[optPBE-vdW] orthorhombic MoPd4Ag [#47], +1.2% biaxial strain parallel to (010): density of electronic states g(E) within roughly 0.2 eV on either side of the Fermi level = 0.612 states/eV per atom, E(ε) − E(0) = 2.599 meV per atom, average in-plane stress (tensile positive) = 2.156 GPa
[r²SCAN] Mg2ScWO6 [R3], R3 order with 25% unlike pairs: density of electronic states g(E) within roughly 0.4 eV on either side of the Fermi level = 0.626 states/eV per atom, energy difference ΔE with respect to the R3 arrangement having 100% dissimilar-atom pairs = 3.572 meV per atom
[TPSS] orthorhombic CsY2Br7 [#65]: calculated band gap = 3.08 eV
[GGA-PBEsol] tetragonal ordered Ta3Al0.5Ga0.5 [#115]: density of electronic states g(E) within roughly 0.4 eV on either side of the Fermi level = 1.141 states/eV per atom
[HSE03] rhombohedral ordered CoSbSe0.25S0.75 [#146]: calculated minimum direct band gap = 1.340 eV
[r²SCAN] indium monoselenide (InSe), free-standing 2D crystal: length of lattice vector a = 4.036 angstrom, mean nearest-neighbour (NN) spacing = 2.651 angstrom, thickness excluding van der Waals radii = 5.328 angstrom
[GW (G0W0 from HSE06)] tetragonal BaCdAsF [#129], -1.5% [001] uniaxial strain: calculated band gap = 1.87 eV
[r2SCANh] rhombohedral Pb2CdSnS4 [#160], using the Pb2CdSnSe4 cell parameters: calculated minimum direct band gap = 1.678 eV
[r2SCAN+D3(BJ)] AgNCO [P21/m]: V/N = 14.1 Å^3/atom [measured: volume = 14.89 Å³/atom (diffraction)]
[HSE] La2NSF [C2/m]: calculated minimum direct band gap = 3.324 eV
[r2SCAN0] monoclinic ordered Cu2CdSn0.5Si0.5SSe3 [#8], +1% [001] uniaxial strain: calculated band gap = 2.10 eV
[r2SCAN+D3(BJ)] orthorhombic Sr9Cd4Bi9 [#55], +2% biaxial strain parallel to (010): density of electronic states g(E) within roughly 0.4 eV on either side of the Fermi level = 0.276 states/eV per atom, E(ε) − E(0) = 5.400 meV per atom, average in-plane stress (tensile positive) = 1.211 GPa
[GGA-PBEsol] hexagonal lutetium trifluoride (LuF3) [#194]: enthalpy of formation = -3.95 eV atom⁻¹ [measured: LuF3 (Pnma): formation enthalpy = -1680 kJ/mol]
[LDA] Ga2STe2 [Imm2]: direction-averaged hole mass mh (harmonic mean) = 0.279 m0
[GW (G0W0 from PBE)] triclinic TeBr [#2], using the TeI cell parameters: calculated band gap = 1.71 eV
[GGA-PBEsol] trigonal Ga2Al4AsBi5 [#156], -1% biaxial strain parallel to (11-20): perpendicular strain ε⊥ along the (11-20) normal = 0.793 %
[GGA-PBEsol] rhombohedral PtNi3Se6 [#146]: enthalpy of formation = -0.30 eV atom⁻¹
[PET-OMat-S (machine-learned potential)] TiNb2In [P42/mmc] (remark: without LO-TO splitting): highest Γ-point phonon frequency = 269 cm^-1
[r2SCAN50] monoclinic Bi3SbSe2Te4 [#6], +2% biaxial strain parallel to (010): calculated minimum direct band gap = 2.367 eV
[TASK] rhombohedral MoAlO2 [#166]: density of electronic states g(E) within roughly 0.2 eV on either side of the Fermi level = 0.250 states/eV per atom, mean carrier speed at the Fermi energy = 6.909 10⁵ m/s
[GGA-PBEsol] tetragonal LiIn3Sb2Te2 [#115]: c33 = 39.04 GPa, c44 = 16.36 GPa, VRH Poisson's ratio = 0.306, polycrystalline longitudinal sound velocity = 3.137 km/s, S-wave velocity of the polycrystalline material = 1.659 km/s, θD from elastic constants = 171.3 K
[r²SCAN] SrCuO2 [Cmcm], +2% uniaxial strain along [010]: density of electronic states g(E) within roughly 0.2 eV on either side of the Fermi level = 0.356 states/eV per atom, spin polarization near the Fermi level = -69.94 %, maximum local spin moment = 0.567 μB, E(ε) − E(0) = 2.221 meV per atom, uniaxial stress σ (positive in tension) = 2.672 GPa
[MACE-MPA-0 (machine-learned potential)] Sr2PbO2S2 [C2/m]: enthalpy of formation = -1.77 eV atom⁻¹
[MS-B86bl] tetragonal Au4Cu3Hg [#139]: calculated band gap = 0.00 eV